Task: estimate the r2SCAN result for tetragonal YScInGa (P4mm).
Answer: calculated band gap Eg 0.00 eV

Task: estimate the HSE06 result for orthorhombic LiVPO4 (Cmcm).
Answer: calculated band gap Eg 4.48 eV

Task: estimate the HSE06 result for triclinic ZrS2IBr (P-1).
Answer: calculated band gap Eg 2.18 eV

Task: estimate the HSE06 result for potassium Kurrol's salt (KPO3) (P21/c).
Answer: calculated band gap Eg 7.01 eV

Q: What does r2SCAN+rVV10 give for CoPdSb6 (C2/m)?
A: The calculated band gap Eg is 0.00 eV.

Task: estimate the r2SCAN result for tetragonal Ta2Nb2Ru (I4/mmm).
Answer: calculated band gap Eg 0.00 eV

Q: What does HSE06 give for C18H32O22Y2 (P-1)?
A: The calculated band gap Eg is 3.38 eV.

Q: What does HSE06 give for cubic Rb4CaMn3F12 (Im-3m)?
A: The calculated band gap Eg is 5.35 eV.

Task: estimate the r2SCAN+rVV10 result for AlI2Cl (Cm).
Answer: calculated band gap Eg 2.93 eV

Task: estimate the HSE06 result for trigonal LiAc3Co2O9 (P-3m1).
Answer: calculated band gap Eg 2.26 eV

Task: estimate the r2SCAN result for rhombohedral Cu3ZnGe (R-3m).
Answer: calculated band gap Eg 0.00 eV

Q: What does r2SCAN give for trigonal BaMnPuO6 (P-31c)?
A: The calculated band gap Eg is 0.91 eV.

Task: estimate the r2SCAN+U result for rhombohedral K2ZnMnCl6 (R-3).
Answer: calculated band gap Eg 3.04 eV

Q: What does HSE06 give for rhombohedral Yb2CoIr3 (R-3m)?
A: The calculated band gap Eg is 0.00 eV.

Q: What does HSE06 give for monoclinic CrVO4 (chromium vanadate) (P21)?
A: The calculated band gap Eg is 2.01 eV.
Experiment gives CrVO4 (orthorhombic CrVO4-type (phase III), Cmcm) a band gap of 2.62 eV (powder, 300 K, optical absorption).

Task: estimate the GW (G0W0 from r2SCAN) result for beta-BaZr(PO4)2.
Answer: calculated band gap Eg 7.10 eV

Q: What does r2SCAN give for orthorhombic KBrO2F2 (Cmcm)?
A: The calculated band gap Eg is 4.72 eV.

Task: estimate the HSE06 result for trigonal Ba3La2MoO9 (P-3m1).
Answer: calculated band gap Eg 3.41 eV

Task: estimate the HSE06 result for ErOBr (P4/nmm) (remark: 4f levels left out).
Answer: calculated band gap Eg 5.58 eV

Task: estimate the r2SCAN result for tetragonal Sr2RuPt3Ge4 (P-4m2).
Answer: calculated band gap Eg 0.00 eV

Task: estimate the HSE06 result for orthorhombic BaYb2CuO5 (Pnma).
Answer: calculated band gap Eg 3.11 eV

Q: What does r2SCAN+rVV10 give for orthorhombic CdTe (cadmium telluride) (Pnma)?
A: The calculated band gap Eg is 0.84 eV.
Experimentally, CdTe (F-43m) has a band gap of 1.5 eV (bulk).

Task: estimate the HSE06 result for monoclinic Pb2IrF8 (C2/m).
Answer: calculated band gap Eg 1.97 eV

Task: estimate the r2SCAN+U result for triclinic Cu2MnPaO6 (P1).
Answer: calculated band gap Eg 1.41 eV

Task: estimate the r2SCAN+rVV10 result for cubic In3S4 (P-43m).
Answer: calculated band gap Eg 0.00 eV

Q: What does r2SCAN give for TaMn2Pt8 (C2/m)?
A: The calculated band gap Eg is 0.00 eV.

Q: What does HSE06 give for monoclinic Y2Co2SnGeC (Cm)?
A: The calculated band gap Eg is 0.00 eV.

Q: What does r2SCAN give for tetragonal BaIrSn2Ge (I4mm)?
A: The calculated band gap Eg is 0.00 eV.

Task: estimate the HSE06 result for rhombohedral La2H4S (R-3m).
Answer: calculated band gap Eg 2.80 eV

Task: estimate the HSE06 result for orthorhombic C12H10Br2CdN4S4 (P21212).
Answer: calculated band gap Eg 3.36 eV

Q: What does r2SCAN+rVV10 give for monoclinic RhTeI (C2/m)?
A: The calculated band gap Eg is 0.65 eV.

Q: What does HSE06 give for monoclinic K3PdSc2O6 (C2/m)?
A: The calculated band gap Eg is 2.52 eV.